DFT results

SrBa2Br6 in P-62m, hexagonal / PET-MAD-S 1.6 (machine-learned potential) (remark: without LO-TO splitting) / ω_max(Γ) 144 cm⁻¹
VZr2Si2Ge in Cmmm, orthorhombic / r2SCAN meta-GGA (remark: without LO-TO splitting) / ω_max(Γ) 379 cm⁻¹
PdRh2Ti3 in P4/mmm, tetragonal / DFT (PBEsol) (remark: without LO-TO splitting) / ω_max(Γ) 280 cm⁻¹
ordered Sn0.125Ge0.625Si0.25 in Amm2, orthorhombic / r2SCAN meta-GGA (remark: without LO-TO splitting) / ω_max(Γ) 383 cm⁻¹
lead tetrachloride (PbCl4) in C2/c, monoclinic, 4.5 GPa / rVV10 (remark: without LO-TO splitting) / ω_max(Γ) 327 cm⁻¹
LaGeTaO6 in P-31c, trigonal / r²SCAN+D3(BJ)-ATM (remark: without LO-TO splitting) / ω_max(Γ) 764 cm⁻¹
BeMgGe2P4 in I-4, tetragonal / r2SCAN meta-GGA (remark: without LO-TO splitting) / ω_max(Γ) 521 cm⁻¹
RbInSbH in P3m1 / DFT (PBEsol) (remark: without LO-TO splitting) / ω_max(Γ) 1392 cm⁻¹
GaIn4P4As in I-4m2, tetragonal / r2SCAN meta-GGA (remark: without LO-TO splitting) / ω_max(Γ) 341 cm⁻¹
CaF2-type chromium dioxide / HSE06 hybrid DFT (remark: without LO-TO splitting) / ω_max(Γ) 649 cm⁻¹ [measured: CrO2 (P42/mnm): highest zone-centre phonon = 682 cm⁻¹ (polarized Raman spectroscopy)]
Ti2ZnN in P63/mmc, -1% biaxial strain in the (0001) plane / HSE06 hybrid DFT (remark: without LO-TO splitting) / ω_max(Γ) 644 cm⁻¹
Zn3Cd4S6Se in R3m, rhombohedral, +0.5% equibiaxial strain in (0001) / DFT (PBEsol) (remark: without LO-TO splitting) / ω_max(Γ) 329 cm⁻¹